How well do first-principles methods describe L12 PdCu3 (Pm-3m)?

Volume. Calculations give 12.79 Å³/atom with PBE0, 13.67 Å³/atom with BLYP, 12.85 Å³/atom with optB88-vdW, 12.29 Å³/atom with vdW-DF-cx, 11.78 Å³/atom with DFT-LDA, 12.39 Å³/atom with mBEEF, 12.39 Å³/atom with r2SCAN meta-GGA, 12.34 Å³/atom with WC, 12.05 Å³/atom with MEAM (force field), 12.77 Å³/atom with PET-OMat (a learned potential that was trained on PBE), at its own relaxed structure and not DFT's, 12.67 Å³/atom with EAM (force field), 12.87 Å³/atom with DFT (PBE), 11.94 Å³/atom with revPBE+D3 and 12.21 Å³/atom with DFT (PBEsol). In the lab it is 12.56 Å³/atom (diffraction).

Lattice constant a. Calculations give 3.656 Å with DFT (PBEsol), 3.669 Å with vdW-DF-cx, 3.749 Å with revPBE, 3.672 Å with r2SCAN meta-GGA, 3.85 Å with vdW-DF2, 3.718 Å with optB88-vdW, 3.72 Å with DFT (PBE), 3.691 Å with vdW-DF3-opt2, 3.777 Å with B3LYP, 3.713 Å with HSE06 hybrid DFT, 3.684 Å with r²SCAN0, 3.653 Å with AM05, 3.661 Å with SCAN and 3.658 Å with r²SCAN+D4. In the lab it is 3.65 Å (L1_2) and 3.662 Å (α', ordered Cu3Au type).